{"compound": "C9H7P3", "space_group": "P-1", "system": "+1% biaxial strain in the (001) plane", "method": "rVV10", "volume [Å³ per atom]": 13.1}
{"compound": "VTi3O8", "space_group": "Immm", "system": "-0.75% biaxial strain in the (100) plane", "method": "DFT-PBEsol", "volume [Å³ per atom]": 10.1}
{"compound": "Pd2Ni", "space_group": "P-3m1", "method": "WC", "volume [Å³ per atom]": 13.5}
{"compound": "C2H3N", "space_group": "P2_1/c", "method": "HSE06+D3(BJ)", "volume [Å³ per atom]": 10.2, "measured": "volume = 11.06 Å³/atom (201 K, diffraction)"}
{"compound": "Nb3ZrSe8", "space_group": "R-3m", "method": "rev-vdW-DF2", "volume [Å³ per atom]": 23.0}
{"compound": "VSe", "space_group": "Cmcm", "method": "DFT-PBEsol", "volume [Å³ per atom]": 16.7, "measured": "VSe (P63/mmc): volume = 16.59 Å³/atom (diffraction)"}
{"compound": "ZnSnSe2", "space_group": "P3m1", "system": "at 4 GPa", "method": "PET-OMAD-S+D3(BJ) (machine-learned potential)", "volume [Å³ per atom]": 23.2}
{"compound": "SnZn2SiP4", "space_group": "I-4", "method": "DFT-PBEsol", "volume [Å³ per atom]": 20.4}